DFT results

crystal & symmetry & theory & bulk modulus [GPa] & measured \\
\hline
α-Si$_2$W & - & revTPSS & 241 & bulk modulus = 222 GPa \\
Ce$_7$Ni$_3$ & P6$_3$mc & PET-OMat, Reuss's bound at 300 K, on a structure that the potential relaxed and DFT didn't & 43 & bulk modulus = 24.6 GPa (at room temperature, by x-ray diffraction under pressure, on a powder) \\
body-centered cubic Li & - & PBEsol, Reuss's bound at 300 K, on the crystal relaxed again in that & 12 & bulk modulus = 11.6 GPa (experimental value quoted from Kittel's table) \\
CdSb-type SbZn & - & DFT-r2SCAN & 56 & bulk modulus = 54.8 GPa (roughly, at 300 K, from ultrasonic elastic constants) \\
tellurantimony (Sb$_2$Te$_3$) & - & DFT-PBEsol & 37 & bulk modulus = 40 GPa (equation of state with B' = 4.0) \\
mullite-type AlBO$_4$Pb & - & revTPSS & 79 & - \\
hcp Hf & P63/mmc & DFT-HSE06 & 111 & bulk modulus = 109 GPa (hcp, polycrystal, 298 K) \\
AlNTi$_2$ & P6$_3$/mmc & vdW-DF2 & 140 & bulk modulus = 169 GPa (powder, synchrotron X-ray diffraction in a diamond anvil cell to about 50 GPa) \\
K2Mg(CO3)2 & R-3m & BLYP, Reuss's bound, as under hydrostatic pressure & 38 & bulk modulus = 57 GPa (single crystal, synchrotron single-crystal XRD in a diamond-anvil cell) \\
B$_2$CNi$_2$Y & I4/mmm & revPBE & 175 & bulk modulus = 200 GPa (298 K, compression under pressure) \\
spinel-type C$_4$CdK$_2$N$_4$ & - & vdW-DF2 & 17 & - \\
α-Gd & - & RPBE & 31 & bulk modulus = 37.9 GPa (α, 298 K) \\
zinc-blende SZn & - & r2SCAN, Reuss's bound at 300 K & 76 & bulk modulus = 77.6 GPa (zincblende) \\
MnP-type NiSi & Pnma & vdW-DF-cx & 178 & bulk modulus = 165 GPa (powder, 300 K, synchrotron X-ray diffraction in a diamond anvil cell) \\
terbium iron garnet (Fe$_5$O$_{12}$Tb$_3$) & - & optB86b-vdW & 159 & - \\
Yb2Ti2O7 & Fd-3m & HSE06+D3 & 221 & bulk modulus = 219 GPa (high-pressure X-ray diffraction) \\
rhombohedral B$_4$C & - & PET-MAD, Reuss's bound at 300 K, on a structure that the potential relaxed and DFT didn't & 208 & bulk modulus = 233.3 GPa (rhombohedral boron carbide, ceramic, 300 K, resonant ultrasound spectroscopy) \\
EuB6 & Pm-3m & revPBE & 146 & bulk modulus = 157 GPa (single crystal, 298 K, X-ray compression) \\
AlC$_3$Nb$_4$ & P6$_3$/mmc & DFT-PBE & 216 & - \\
hexagonal close-packed Os & - & BLYP & 347 & bulk modulus = 373 GPa (polycrystal, 298 K) \\
RhSb$_3$ & Im$\bar{3}$ & BEEF-vdW & 80 & bulk modulus = 95 GPa (skutterudite, powder, 298 K, Birch fit below 10 GPa, B0' fixed at 6, high-pressure XRD) \\
chalcopyrite CuInTe$_2$ & - & B3LYP & 39 & bulk modulus = 45.4 GPa (chalcopyrite) \\
orthorhombic perovskite F$_3$MnNa & - & DFT-PBEsol & 64 & - \\
FeO & Fm$\bar{3}$m & LDA, Reuss's bound, as under hydrostatic pressure & 206 & bulk modulus = 157 GPa (wüstite, adiabatic, nonstoichiometric oxide) \\